| formula | space group | case | experiment | method | remark | result |
|---|---|---|---|---|---|---|
| wurtzite InP | P6_3mc | +1% uniaxial strain parallel to [0001] | unstrained InP (F-43m): volume 25.41 Å³/atom (diffraction) | r²SCAN+D4 | - | mean atomic volume 25.6 A^3/atom |
| Na4SiCO6 | C2 | - | - | MACE-MPA-0 (machine-learned potential) | - | frequency of the lowest Γ-point optical mode (negative values denote imaginary frequencies) -134.9 cm⁻¹ |
| Zr3SiO8 | Immm | - | - | MACE-MPA-0 (machine-learned potential) | - | mean atomic volume 11.9 A^3/atom |
| Ga2InScO6 | R3 | - | - | DFT (PBEsol) | - | theoretical VBM–CBM gap 2.77 eV |
| NbTaO5 | Cmcm | - | - | r2SCAN meta-GGA | doubtful | hole conductivity effective mass (directional harmonic mean) 1.482 m₀ |
| SnRuSr2O6 | C2/m | - | - | DFT-LDA | - | magnetic moment 0.20 μ_B/atom |
| AlTa3C2 MAX phase | - | -2.25% uniaxial strain parallel to [0001] | - | r2SCAN meta-GGA | - | average DOS within approximately ±0.4 eV of the Fermi level 0.196 states/eV per atom; total energy per atom referenced to zero strain 7.635 meV atom⁻¹; uniaxial tensile stress (negative in compression) -7.786 GPa |
| ordered Ge0.5Si0.5O2 | P2_1/c | -1% uniaxial strain parallel to [100] | - | DFT (PBEsol) | - | theoretical VBM–CBM gap 2.81 eV |
| AlInN2 | R-3m | +2.25% uniaxial strain along [0001], other dimensions held | Al0.5In0.5N (alloy, wurtzite, P63mc): optical gap 2.56 eV (film, sputtered on sapphire, degenerate n-type 10^20-10^21 cm-3, Burstein-Moss shifted) | DFT-LDA | - | theoretical VBM–CBM gap 1.76 eV |
| Ge2Sc2Te5 | Cm | - | - | DFT (PBE) | - | ρ_calc 5.460 g/cm3; mean NN distance 2.845 Å; lattice constant a 13.31 Å; unit cell dimension b 5.943 Å; lattice constant c 9.422 Å; conventional-cell β 134.6 degrees |
| Ti2CaSrO6 | I-42m | biaxial ε∥ = -3%, (001) plane | - | DFT (PBEsol) | - | mean atomic volume 11.0 A^3/atom |
| Zn2Pb4SeTe5 | Pm | biaxial ε∥ = -0.8%, (010) plane | - | DFT (PBE) | doubtful | effective mass of electrons 0.39 m₀ |
| PtIrMo5Nb | Pmm2 | - | - | PET-OMat-S (machine-learned potential) | - | arithmetic mean of the Voigt and Reuss shear moduli 75.11 GPa; Hill-averaged Young's modulus 204.3 GPa; Poisson's ratio (Voigt–Reuss–Hill average) 0.360; isotropic aggregate VP 5.235 km/s; polycrystalline transverse sound velocity 2.447 km/s; elastic-constant Debye temperature TD 326.3 K |
| In4S3Se3 | R32 | -3.6% biaxial strain in the (10-10) plane | - | PET-MAD-S 1.6 (machine-learned potential) | - | frequency of the lowest Γ-point optical mode (negative values denote imaginary frequencies) 50.23 cm⁻¹ |
| ordered Sn0.5Ge0.5O2 | P2_1/c | biaxial ε∥ = +1.6%, (001) plane | - | HSE06@PBE | - | theoretical minimum direct band gap 2.174 eV |
| HgK4CS | R3m | biaxial ε∥ = -2%, (0001) plane | - | HSE06 hybrid DFT | - | theoretical VBM–CBM gap 0.86 eV |